[PBEsol+D3(BJ)] chalcopyrite InCuS₂: V/N = 20.2 A^3/atom; vs experiment: volume = 21.22 Å³/atom (diffraction)
[PET-OMat-S (machine-learned potential)] Al₂GaSb₃ (P3̄m1): V/N = 23.9 A^3/atom
[PBE+D3(BJ)] SrSbSe₂F (P4/nmm), under biaxial strain of -1.2% in the (001) plane: total energy per atom referenced to zero strain = 2.770 meV/atom, average in-plane normal stress (+ tensile, − compressive) = -1.525 GPa
[LDA] SnCdO2 (Cm) (remark: doubtful: it includes the strain energy of another functional's geometry): enthalpy of formation = -1.22 eV/atom
[rigid-ion Morse (force field)] cubic perovskite TiMgO₃: V/N = 11.1 A^3/atom; vs experiment: TiMgO3 (R-3): volume = 10.25 Å³/atom (diffraction)
[PBEsol] SnSi3O8 (Imm2): average electron effective mass = 0.37 m₀
[PET-OMAD-S (machine-learned potential)] AuNa₃Br₄ (I4/mmm): enthalpy of formation = -1.18 eV/atom
[PBEsol+U] HfTiO4 (Cmmm): energy difference ΔE with respect to the P4̄m2 phase = -65.06 meV/atom
[PBE] NaK₂Cl₃ (P3̄m1), ordered, space group P3m1, 17% unlike pairs: enthalpy of formation = -1.92 eV/atom
[WC] RbF (P6₃/mmc): computed E_gap = 5.16 eV; vs experiment: RbF (phase not stated): band gap = 10.3 eV (single crystal, direct)
[PBE] ZrTe2, sheet, +1.5% biaxial strain in its plane: lowest optical-branch frequency at the BZ center (negative for an imaginary mode) = 96.10 cm⁻¹
[r²SCAN] Ni₃PtSi₄ (Pm), under biaxial strain of +0.75% in the (001) plane: largest Pt–ligand distance in the first coordination shell = 2.775 Å, lattice strain Δd/d0 of the (001) planes = -0.697 %